Computed values

W2O2IBr3 (P1) by LDA -> volume 20.8 A^3/atom
As4S5 (P2_1/m), pressurized to 2 GPa by r²SCAN+D3(BJ) -> volume 22.9 A^3/atom; vs expt.: As4S5 (P21/m) at ambient pressure: volume 25.16 Å³/atom (diffraction)
PbS3SnZn (P3m1) by PBEsol -> volume 21.8 A^3/atom
AgNiTi4 (Cmmm) by PBEsol -> volume 15.4 A^3/atom
RhTa3W2 (P4/mmm) by r2SCAN -> volume 16.5 A^3/atom
SrTaPt (P4/nmm) by PBEsol -> volume 25.0 A^3/atom
CrTa3 (P4/mmm) by PET-OMat-S (machine-learned potential) -> volume 16.6 A^3/atom
MgMnPt2 (Pmmm), uniaxial [110] strain of +1.5% by PET-OMat-S (machine-learned potential) -> volume 15.5 A^3/atom
Rb2AuF (R-3m) by PBEsol -> volume 29.4 A^3/atom
AsLa3P (C2/m) by r²SCAN+D3(BJ)-ATM -> volume 32.7 A^3/atom
ordered BeSe0.5S0.5 (Imma) by LDA -> volume 16.4 A^3/atom
AuGaLa4 (P4/mmm) by r²SCAN+SOC -> volume 29.5 A^3/atom
Ag2PbGeCl6 (R3) by WC -> volume 25.1 A^3/atom
AsHfP (P4/nmm) by TM -> volume 16.9 A^3/atom
AgH4NS4W (I-4) by LDA -> volume 15.3 A^3/atom
Br2GeI (C2/m), pressurized to 6 GPa by HSE06+D3 -> volume 28.6 A^3/atom
ordered Sr0.5Ca0.5AuGa (P-3m1) by MACE-MPA-0 (machine-learned potential) -> volume 24.0 A^3/atom
cubic CaSiO3 perovskite (Pm-3m), +2% uniaxial strain along [001] by HSE06 -> volume 9.2 A^3/atom; vs expt.: unstrained CaSiO3 (P-1): volume 13.26 Å³/atom (diffraction)
PbSn2Te3 (Immm) by PBEsol (remark: doubtful: it relaxed to a cell whose proportions differ from the given one's by over 8%) -> volume 31.9 A^3/atom
Ni2PdPtV2 (Pmm2), under biaxial strain of -1.5% in the (100) plane by r2SCAN -> volume 12.6 A^3/atom
ordered Al0.5Ga1.5NAs (P3m1) by MACE-MPA-0 (machine-learned potential) -> volume 17.2 A^3/atom
Mo4Cu3Pt (Fmm2) by PBEsol -> volume 13.8 A^3/atom
CuHg2ScTe4 (Cm) by PBEsol -> volume 31.6 A^3/atom
ordered Mg0.5Hg0.5Te (C2/m) by PBEsol -> volume 28.8 A^3/atom